MnRu3 (20-21) (P6_3/mmc) by DFT (r2SCAN) => E_vac − EF 4.73 eV
defect chalcopyrite HgGa2Te4 by r2SCANh => computed Eg 1.58 eV
Rh3Ge5 (P2_1/c) by Boltzmann equation in r2SCAN => relative coherence contribution to the lattice thermal conductivity at 300 K (BTE, r2SCAN) 25.77 %, r2SCAN Boltzmann-equation mean phonon linewidth relative to frequency at 300 K 1.76 %
Ca4YTe5 (I4/mmm) by r2SCAN+rVV10 => G-modulus 29 GPa, E-modulus 73 GPa
TbTiO3F (P2_1/c) by HSEsol (remark: 4f levels left out) => computed Eg 5.01 eV
BaSnS2 (P2_1/c) by G0W0@r2SCAN => offset of the lowest direct bandgap above the fundamental bandgap in one-shot GW before excitonic corrections 0.14 eV
Nd2RuAl3 (21-30) (P6_3/mmc) by r2SCAN+rVV10 => E_vac − EF 3.33 eV
Tm2Ni2Sn (P4/mbm) by DFT (r2SCAN) => vF (rms) 4.88 10⁵ m/s
CdZn2Te3 (Cc) by HSEsol => computed minimum direct band gap 1.94 eV, computed SOC-corrected band gap 1.63 eV, D_calc 5.81 g/cc, E_compound − E_competing phases 5 meV/atom
Ta2Se2S (P2_1/m) by DFT (r2SCAN) => V/N 19.6 Å³/atom
NdGeSi (Imma), (015) surface by DFT (r2SCAN) (remark: perhaps lowered by a distortion) => γ_surf 0.72 J m⁻²
Mg2Ge3O8 (P6_3mc) by hybrid DFT (HSE06) => 300 K lattice thermal conductivity (LTC) along a from the Peierls–Boltzmann equation using HSE06 15.71 W/m·K, bb component of the lattice thermal conductivity tensor at 300 K (BTE with HSE06 force constants) 15.71 W/m·K, lattice thermal conductivity along the c axis at 300 K (BTE, HSE06) 9.63 W/m·K, phonon mean free path at 50% cumulative lattice thermal conductivity at 300 K (BTE, HSE06) 58.1 nm, mean phonon thermal conductivity κph at 300 K for isotopically pure material (Boltzmann transport, HSE06) 13.96 W/m·K, 4ph share of the total scattering rate of heat-carrying phonons at 300 K (HSE06 phonon BTE) 2.1 %
tetragonal TlInSe2 by DD-RSH-CAM with spin-orbit coupling => computed Eg 1.01 eV; vs measured: band gap 1.2 eV (indirect)
Ba2Cu2ThSe5 (C2/m) by r2SCAN+rVV10 => bulk modulus 50 GPa
CuPt-ordered Ga0.5Al0.5As (R3m), gap: HSE06, wavelength: 193, thickness: 500 by DFT (r2SCAN) => computed EP at the smallest direct gap 12.07 eV
Zr2SeS2 (C2/m), wavelength: 555, thickness: 200 by DFT (PBEsol) => CIELAB b* 1, metric chroma (C*) 3, solar absorptance of a flat surface 55 %, visible light transmittance of a film 200 nm thick 0.00 %, spectral width of the hyperbolic region 0.00 eV, reflectance contrast between polarisations at 555 nm 9 points
Sr3GeO5 (I4cm) by r2SCAN+rVV10 => V/N 14.6 Å³/atom
chalcopyrite AgInSe2 (I-42d) by hybrid DFT (HSE06) => magnetic moment per atom 0.00 μB/atom
MgMnSe2 (P-4m2) by DFT (r2SCAN) => maximum local moment m_max 4.28 μ_B, spontaneous magnetization 0.00 T, ferromagnetic stabilization energy relative to the lowest competing magnetic order -75 meV per magnetic atom
NiAs-type TiSb by DFT (r2SCAN) => V/N 22.1 Å³/atom; vs measured: volume 22.91 Å³/atom (diffraction)
Mg2ZnS3 (Cc), temperature: 300, mass of: Zn, mass: 24.3 by Boltzmann equation in r2SCAN+rVV10, with Zn's mass set to 24.3 => four-phonon scattering fraction for heat-carrying modes at 300 K from the Boltzmann transport equation with r2SCAN and an altered atomic mass for one element 12.6 %, phonon MFP at 50% κL accumulation at 300 K from the r2SCAN BTE with the atomic mass of one element modified 81.6 nm, lattice thermal conductivity along the a axis at 300 K from the Boltzmann transport equation in r2SCAN with the atomic mass of one element changed 29.18 W/m·K, κL along b at 300 K (r2SCAN, phonon BTE, modified mass for one element) 26.20 W/m·K, lattice thermal conductivity along the c axis at 300 K (BTE, r2SCAN, one element's mass modified) 29.12 W/m·K
Ca3LaIn4 (R-3m) by r2SCAN+rVV10 => E_f -0.60 eV atom⁻¹
V3GeC (Cmcm) by DFT (r2SCAN) => V/N 11.9 Å³/atom
MnNiAs (P-62m) by DFT (r2SCAN) => bulk modulus 118 GPa